First-principles data

Task: estimate the r2SCAN meta-GGA result for VMoRhIr [Pmmm] (remark: metallic, and in good metals electrons carry most of the heat).
Answer: electronic part of the thermal conductivity at 300 K derived from the electrical resistivity via the W–F law 51 W m⁻¹ K⁻¹, bulk modulus divided by modulus of rigidity 2.08, longitudinal wave speed cL 6.07 km s⁻¹, transverse wave speed cT 3.29 km s⁻¹, Debye-averaged speed of sound 3.67 km s⁻¹, Debye temperature θD 452 K and minimum lattice thermal conductivity 1.2 W m⁻¹ K⁻¹

Q: What does r²SCAN+rVV10 shifted to the HSE06 gap give for I-AuBr [I4₁/amd, tetragonal]?
A: The calculated absorption threshold measured from the band-gap energy is 0.07 eV, the photon energy hν at the 10 per micron onset of direct absorption is 3.50 eV, the direct absorption coefficient at 589 nm is 0.00 per μm and the ideal solar cell efficiency η (thickness L = 0.5 μm, direct absorption) is 11.2 %.

Q: What does r2SCAN meta-GGA give for CaSnIrO₆ [P3̄1c, trigonal]?
A: The number of electrons in occupied 5s states per Sn atom is 0.6, the Sn 5s-band center vs. VBM (occupied states) is -6.34 eV, the number of electrons in occupied 5p states per Sn atom is 0.8, the Sn 5p-band center vs. VBM (occupied states) is -4.33 eV, the number of electrons in occupied 5d states per Ir atom is 6.0 and the Ir 5d-band center vs. VBM (occupied states) is -4.80 eV.

Q: What does r2SCAN meta-GGA give for SrRh₄As₁₂ [Im3̄, cubic]?
A: The C11 is 221 GPa, the C12 is 67.9 GPa and the C44 is 61.4 GPa.

Task: estimate the r2SCAN meta-GGA result for the 193Ir Mössbauer spectrum of LaIr4Se8 [R-3m].
Answer: average isomer shift relative to Ir metal -0.69 mm/s

Task: estimate the r²SCAN+rVV10 shifted to the HSE06 gap result for RbKPuCl₆ [P3̄1c, trigonal].
Answer: refractive index for 589 nm light polarised normal to the c axis 1.68 and refractive index nc at 589 nm 1.65

Q: What does r²SCAN+rVV10 give for C₈H₈AgF₃N₄O₃S [P1̄, triclinic]?
A: The C44 is 11.3 GPa, the C55 is 8.9 GPa, the C66 is 6.2 GPa, the C14 is 1.2 GPa, the C15 is -0.2 GPa and the C16 is 1.3 GPa.

Q: What does r2SCAN meta-GGA give for Ga [Cmcm, orthorhombic]?
A: The shear elastic modulus is 19.9 GPa, the Young's modulus is 53.9 GPa, the ν is 0.36, the D_calc is 6.38 g cm⁻³, the K is 61.7 GPa and the elastic anisotropy index Aᵁ is 3.9.
When Ga (Cmce) is measured, the shear modulus is 37.4 GPa, the Poisson's ratio is 0.235, the density is 5.907 g/cm³ (at STP) and the bulk modulus is 56.9 GPa (300 K). When Ga (phase not stated) is measured, the Young's modulus is 92.6 GPa (90 K).

Q: What does r2SCAN meta-GGA give for Zr₄IrPd [P4/mcc, tetragonal]?
A: The density of states at the Fermi energy is 1.04 per eV per atom.

Task: estimate the r²SCAN+rVV10 result for C₂₂H₂₀CuN₄O₆ [P1̄, triclinic].
Answer: compression modulus 16 GPa

Q: What does r²SCAN+rVV10 shifted to the HSE06 gap give for Cd₂GeSe₄ [I4̄2m, tetragonal]?
A: The refractive index for 589 nm light polarised normal to the c axis is 2.77 and the refractive index nc at 589 nm is 2.69.

Q: What does r²SCAN+U+rVV10 give for Cs₂LiMnBr₆ [P3̄m1, trigonal]?
A: The Mn quadrupolar asymmetry parameter ηQ is 0.00, the size of the Mn NMR quadrupolar coupling CQ is 0.872 MHz, the highest zero-field quadrupole resonance frequency of the Mn nuclei is 0.262 MHz, the principal component of the electric field gradient at the bromine site is 26.2 ×10²¹ V/m², the Br quadrupolar asymmetry parameter ηQ is 0.18 and the size of the Br NMR quadrupolar coupling CQ is 195 MHz.

Q: What does r²SCAN shifted to the HSE06 gap give for Rb₂AgCdF₆ [I4/mmm, tetragonal]?
A: The refractive index for 589 nm light polarised normal to the c axis is 1.90 and the refractive index nc at 589 nm is 1.64.

Q: What does r2SCAN meta-GGA give for SrBe₂(PO₄)₂ [P2₁/c, monoclinic]?
A: The C11 is 170 GPa, the C12 is 57.9 GPa, the C13 is 66.8 GPa, the C22 is 189 GPa, the C23 is 45.0 GPa and the C33 is 99.6 GPa.

Task: estimate the r2SCAN meta-GGA result for TbCuAs2 [P4/nmm].
Answer: average QTAIM atomic volume of Tb 16.4 Å³, average QTAIM atomic volume of Cu 12.8 Å³ and average QTAIM atomic volume of As 22.8 Å³

Q: What does r2SCAN meta-GGA give for CuGeSiP₃ [Cm, monoclinic]?
A: The density of states at the Fermi energy is 0.039 per eV per atom.

Q: What does r²SCAN+U give for YCoF₆ [C2, monoclinic]?
A: The average on-site plus induced spin moment μs per Co is 4 μB.

Task: estimate the r²SCAN+U result for CoPO₄ [Pca2₁, orthorhombic].
Answer: formation energy -1.88 eV/atom

Q: What does r²SCAN+rVV10 give for K₂CrSb₂S₆ [C2/m, monoclinic]?
A: The formation energy is -0.82 eV/atom.

Task: estimate the r2SCAN meta-GGA result for Sc6RhAg5 [Cmmm].
Answer: colour parameter L* 67, a* 14, b* (CIELAB color) 4 and CIE 1976 a,b chroma 15

Task: estimate the r²SCAN+rVV10 result for FrLiCdS2 [I-4m2].
Answer: formation energy -1.25 eV/atom

Q: What does r2SCAN meta-GGA give for Y₂ZrGaN [P4/mmm, tetragonal]?
A: The density of states at the Fermi energy is 0.38 per eV per atom.

Q: What does r2SCAN meta-GGA give for paraelectric CsH₂PO₄?
A: The cell volume per atom is 14.5 Å³ per atom.
When it is measured, the volume is 14.67 Å³/atom (diffraction).

Task: estimate the r²SCAN+rVV10 result for Cs4K2BiAs [P-6m2].
Answer: calculated SOC-corrected minimum direct gap 0.20 eV

Task: estimate the r²SCAN+rVV10 shifted to the HSE06 gap result for Rb2CdTiS4 [Pmmn].
Answer: photon energy hν at the 1 per micron onset of direct absorption 3.27 eV, calculated absorption threshold measured from the band-gap energy 0.46 eV, photon energy hν at the 10 per micron onset of direct absorption 3.55 eV, direct absorption coefficient at 589 nm 0.00 per μm and ideal solar cell efficiency η (thickness L = 0.5 μm, direct absorption) 2.7 %

Task: estimate the r2SCAN meta-GGA result for La₄Ag₂In₅ [P2/m, monoclinic].
Answer: principal component of the electric field gradient at the silver site 9.87 ×10²¹ V/m² and Ag quadrupolar asymmetry parameter ηQ 0.23

Q: What does HSE06 hybrid DFT give for Ta₃SiTe₆ [Pnma, orthorhombic]?
A: The calculated band gap Eg is 0.00 eV.

Task: estimate the r2SCAN meta-GGA result for Ca₂Ag₃Zn₄Al [P4̄m2, tetragonal].
Answer: width of the hyperbolic region 0.00 eV and average interband ε₂ between 800 and 2500 nm 43

Q: What does r²SCAN with spin–orbit coupling give for Tl2MoF6 [P-3m1]?
A: The μ₀M_spin is 0.16 T.

Task: estimate the r2SCAN meta-GGA result for Cu₃Au₃Ga [P6₃/m, hexagonal].
Answer: cell volume per atom 14.7 Å³ per atom

Task: estimate the r²SCAN+U result for KWO(P₂O₇) [P2₁/c, monoclinic].
Answer: mean Bader charge on potassium atoms 0.91 e, mean Bader charge on tungsten atoms 2.92 e, mean Bader charge on phosphorus atoms 3.89 e and mean Bader charge on oxygen atoms -1.45 e

Task: estimate the r2SCAN meta-GGA result for Pu₂Al₃Ge [R3̄m, rhombohedral].
Answer: density of states at the Fermi energy 0.77 per eV per atom